PBEsol on HSE06 bands+SOC run on rhombohedral ordered In0.5Ga0.5N (R3m), -1% (0001) biaxial strain finished: mean mobility of electrons over crystal directions at room temperature = 2961 cm²/Vs, electron mobility at room temperature averaged over directions in the strained plane = 2864 cm²/Vs, μ_e,⊥(300 K) along the strain-plane normal = 3156 cm²/Vs, isotropically averaged hole mobility (T = 300 K) = 91.25 cm²/Vs, mean mobility of holes parallel to the strained plane at room temperature = 119.2 cm²/Vs, hole mobility perpendicular to the strained plane at room temperature = 35.38 cm²/Vs
PBEsol on HSE06 bands+SOC run on AlBN2 (Pm), -1.5% biaxial strain in the (100) plane finished: mean mobility of electrons over crystal directions at room temperature = 154.1 cm²/Vs, electron mobility at room temperature averaged over directions in the strained plane = 183.5 cm²/Vs, isotropically averaged hole mobility (T = 300 K) = 19.52 cm²/Vs, mean mobility of holes parallel to the strained plane at room temperature = 24.28 cm²/Vs, hole mobility perpendicular to the strained plane at room temperature = 9.994 cm²/Vs
PBEsol on HSE06 bands+SOC run on SiC (Imm2) finished: mean mobility of electrons over crystal directions at room temperature = 2011 cm²/Vs [expt.: SiC (4H, P63mc): electron mobility = 1000 cm²/(V s) (298 K, undoped)]
PBEsol on HSE06 bands+SOC run on cubic LiNbRhGa (F-43m) finished: mean mobility of electrons over crystal directions at room temperature = 508.0 cm²/Vs, isotropically averaged hole mobility (T = 300 K) = 643.4 cm²/Vs
PBEsol on HSE06 bands+SOC run on trigonal BS (boron monosulfide) (P-3m1) finished: mean mobility of electrons over crystal directions at room temperature = 169.5 cm²/Vs, electron mobility perpendicular to the c axis at room temperature = 205.2 cm²/Vs, electron mobility along the c axis at room temperature = 98.08 cm²/Vs, isotropically averaged hole mobility (T = 300 K) = 138.7 cm²/Vs, hole mobility within the (001) plane at room temperature = 70.43 cm²/Vs, μ_h along c at room temperature = 275.2 cm²/Vs
PBEsol on HSE06 bands+SOC run on InGa2N3 (I-4m2), +3% uniaxial strain along [001] finished: mean mobility of electrons over crystal directions at room temperature = 2388 cm²/Vs, μ_e along the stress axis at room temperature = 2440 cm²/Vs, mean electron mobility transverse to the applied stress at room temperature = 2362 cm²/Vs, isotropically averaged hole mobility (T = 300 K) = 116.7 cm²/Vs, μ_h along the stress axis at room temperature = 102.3 cm²/Vs, 300 K mobility of holes averaged over directions perpendicular to the stress = 124.0 cm²/Vs [expt.: InGa2N3 (alloy, P63mc): electron mobility = 30 cm²/(V s) (film, doped, 300 nm, 1.7e+19 carriers per cm³, in the basal plane, 295 K, Hall mobility, mid-infrared optical Hall effect)]
PBEsol on HSE06 bands+SOC run on CuAu-ordered Ga0.5Al0.5N, at a pressure of 2.5 GPa finished: mean mobility of electrons over crystal directions at room temperature = 1055 cm²/Vs, electron mobility perpendicular to the c axis at room temperature = 1144 cm²/Vs, electron mobility along the c axis at room temperature = 878.4 cm²/Vs, isotropically averaged hole mobility (T = 300 K) = 70.10 cm²/Vs, hole mobility within the (001) plane at room temperature = 74.43 cm²/Vs, μ_h along c at room temperature = 61.45 cm²/Vs [expt.: Ga0.5Al0.5N (alloy, P63mc): electron mobility = 74 cm²/(V s) (film, 4.4e+18 carriers per cm³, n-type, Si-In co-doped), electron mobility = 33.6 cm²/(V s) (film, doped, 1.4e+18 carriers per cm³, 295 K, Hall mobility, van der Pauw Hall effect); Ga0.5Al0.5N (alloy, wurtzite, P63mc): hole mobility = 2.7 cm²/(V s) (film, 2.2e+17 carriers per cm³, p-type, Mg-doped, on AlN/sapphire template)]
PBEsol on HSE06 bands+SOC run on ZnO (R3m) finished: mean mobility of electrons over crystal directions at room temperature = 368.1 cm²/Vs, electron mobility along the c axis at room temperature = 359.0 cm²/Vs, μ_e along the stress axis at room temperature = 359.0 cm²/Vs [expt.: ZnO (P63mc): electron mobility = 167 cm²/(V s) (along c); ZnO (wurtzite, P63mc): electron mobility = 200 cm²/(V s) (bulk)]
PBEsol on HSE06 bands+SOC run on cubic TiAuIn (F-43m), +2% (001) biaxial strain finished: mean mobility of electrons over crystal directions at room temperature = 250.3 cm²/Vs, electron mobility at room temperature averaged over directions in the strained plane = 301.6 cm²/Vs, μ_e,⊥(300 K) along the strain-plane normal = 147.8 cm²/Vs, isotropically averaged hole mobility (T = 300 K) = 57.67 cm²/Vs, mean mobility of holes parallel to the strained plane at room temperature = 52.26 cm²/Vs, hole mobility perpendicular to the strained plane at room temperature = 68.49 cm²/Vs
PBEsol on HSE06 bands+SOC run on tetragonal CsBaSb (P4/nmm) finished: mean mobility of electrons over crystal directions at room temperature = 132.6 cm²/Vs, electron mobility perpendicular to the c axis at room temperature = 136.6 cm²/Vs, electron mobility along the c axis at room temperature = 124.5 cm²/Vs
PBEsol on HSE06 bands+SOC run on TiPdGe (F-43m), +1.5% biaxial strain in the (110) plane finished: mean mobility of electrons over crystal directions at room temperature = 96.67 cm²/Vs, electron mobility at room temperature averaged over directions in the strained plane = 101.7 cm²/Vs, μ_e,⊥(300 K) along the strain-plane normal = 86.72 cm²/Vs, isotropically averaged hole mobility (T = 300 K) = 115.7 cm²/Vs, mean mobility of holes parallel to the strained plane at room temperature = 74.97 cm²/Vs, hole mobility perpendicular to the strained plane at room temperature = 197.1 cm²/Vs
PBEsol on HSE06 bands+SOC run on rhombohedral CaZn3O4 (R-3m) finished: mean mobility of electrons over crystal directions at room temperature = 228.5 cm²/Vs, electron mobility perpendicular to the c axis at room temperature = 232.0 cm²/Vs, electron mobility along the c axis at room temperature = 221.5 cm²/Vs